{"formula": "MnHfF₆", "sg": "Pmn2₁, orthorhombic", "xc": "r2SCAN+U", "largest atomic moment [μB]": 4.28, "magnetisation [T]": 0.00, "lead of parallel spins over the best other order [meV per magnetic atom]": -4}
{"formula": "HgAl(CO3)2", "sg": "R-3", "xc": "r²SCAN", "density [g/cm³]": 5.06, "cohesive energy [eV/atom]": 5.26}
{"formula": "Ba3Bi2Si3O12", "sg": "P-1", "xc": "HSEsol", "volume [Å³/atom]": 16}
{"formula": "Cs₃CuC₄", "sg": "R-3m, rhombohedral", "xc": "r²SCAN", "magnetic moment [μB/atom]": 0.0}
{"formula": "Li₆MgSiH₄", "sg": "I4/mmm, tetragonal", "xc": "r²SCAN", "volume [Å³/atom]": 11}
{"formula": "NbTe₂I₂", "sg": "P-1, triclinic", "xc": "r2SCAN+rVV10", "magnetic moment [μB/atom]": 0.0}
{"formula": "Li₂RhGa", "sg": "F-43m, cubic", "xc": "r²SCAN", "magnetic moment [μB/atom]": 0.0}
{"formula": "ScRh₃Si₇", "sg": "R-3c, rhombohedral", "xc": "r²SCAN", "volume [Å³/atom]": 15, "measured": "volume = 14.56 Å³/atom (diffraction)"}
{"formula": "ScCoSi", "sg": "P-62m, hexagonal", "xc": "r²SCAN", "density [g/cm³]": 5.08, "states at Fermi level [per eV per atom]": 0.40}
{"formula": "Ba(OH)Cl·2H₂O", "sg": "P4/nmm, tetragonal", "xc": "HSE", "theoretical least direct gap [eV]": 6.08}
{"formula": "La2Re7", "sg": "R-3m", "xc": "r²SCAN", "density [g/cm³]": 15.51, "energy above competing phases [meV/atom]": 220, "cohesive energy [eV/atom]": 6.52, "states at Fermi level [per eV per atom]": 1.02}
{"formula": "Gd₂PdO₄", "sg": "I4/mmm, tetragonal", "xc": "r2SCAN+rVV10", "magnetic moment [μB/atom]": 0.0}